Simulation summary

(001) ordered Hf0.5Zr0.5O2 surface in P-421m, 12.9 Å film by GLLB-SC -> calculated smallest direct gap 6.748 eV
AgCuIn4 in I422 by revPBE (remark: doubtful: it includes the strain energy of another functional's geometry) -> formation energy 0.1 eV per atom
NaH2OCl in Cmcm by SevenNet-0 (machine-learned potential) -> highest zone-centre vibration of the computed cell 3403 cm⁻¹
(010) Ge5SSe2Te2 surface in Cm, 4.0 Å film by PBEsol -> electron affinity 4.1 eV
(11-20) ordered GaP0.5Sb0.5 surface in P3m1, 8.3 Å film by PBE -> surface energy 0.3 J/m²
Si3Ge2Sn in P3m1 by PBE -> elastic constant C44 40.85 GPa
CuAl2S4, neutral V_Al (4-fold site) in a sheet, 28-atom cell by PBEsol (remark: doubtful) -> density of states within about 0.4 eV of the Fermi level 0.557 states/eV per atom
(11-20) ordered Cd0.5Zn0.5O surface in P3m1, 5.2 Å film by PBE -> electron affinity 4.7 eV
CuNiTe2, (10-10) film, about 7 Å thick by LDA -> density of states within about 0.2 eV of the Fermi level 0.856 states/eV per atom
zinc blende indium(III) nitride, neutral V_In, 32-atom cell by HSE06 (remark: doubtful: the moment doesn't fit the electron count, so bands are partly filled on this k-mesh) -> calculated widest gap near the Fermi level 0.479 eV, calculated gap between filled and empty levels 0.000 eV, net spin moment of the cell 3.25 μB, largest spin moment on one atom 0.519 μB [experiment: undoped InN (zincblende, F-43m): band gap = 0.61 eV (direct)]
PtCu5 in P-3m1, (10-10) surface, 6.8 Å film by PET-OMat-S (machine-learned potential) -> surface energy 1.6 J/m²
(010) WRuP2 surface in Pmn21, 17.4 Å film by PET-MAD-S 1.6 (machine-learned potential) -> surface energy 2.4 J/m²
(110) chalcopyrite MgSnAs2 surface in I-42d, 8.7 Å film by LDA -> ionization potential 5.3 eV
Ti3Se4 in P63/m, P substituting for Se (4-fold site), 1 in 16 by PBEsol -> lattice constant a 9.771 Å, lattice constant c 3.492 Å, mean distance from the doped site to its 4 nearest neighbours 2.448 Å, change in volume per atom -0.355 %
HfSSe, isolated sheet by PBE -> electron affinity 5.1 eV
Hf5NbCN5 in P3m1, V substituting for Hf (site 4 of 5), 1 in 15 by r²SCAN+D3(BJ)-ATM (remark: doubtful: it includes the strain energy of another functional's geometry) -> substitution energy 1.6 eV
LiGaS2 (lithium gallium sulfide) in P3m1 by PBEsol -> volume 20 Å³ per atom [experiment: LiGaS2 (Pna21): volume = 19.90 Å³/atom (diffraction)]
Cd2Al3GaS8 in C2 by r2SCAN -> volume 23 Å³ per atom
ordered Ge1.5Si1.5N4 in Cc, Ga_Ge (site 1 of 3), 1 in 6 by PBEsol+D3(BJ) (remark: doubtful) -> net spin moment of the cell 0.469 μB, largest spin moment on one atom 0.045 μB
WSiC2 in P63mc, neutral V_C (3-fold site), 32-atom cell by PBEsol -> density of states within about 0.4 eV of the Fermi level 0.422 states/eV per atom
Fe2CoNi in P4/mmm by PBE -> volume 12 Å³ per atom
Li2CuVS4 in P-42m by PBEsol -> shear modulus (Hill average) 8.57 GPa, Young's modulus (Hill average) 22.26 GPa, highest zone-centre vibration of the computed cell 495.8 cm⁻¹, Poisson's ratio (Hill average) 0.298, longitudinal speed of sound in a polycrystal 3.615 km/s, transverse speed of sound in a polycrystal 1.938 km/s
InAlZnO4 in R3m by r2SCAN -> calculated band gap 2.2 eV
Al8N5P3 in P3m1 by LDA -> density of states within about 0.4 eV of the Fermi level 0.070 states/eV per atom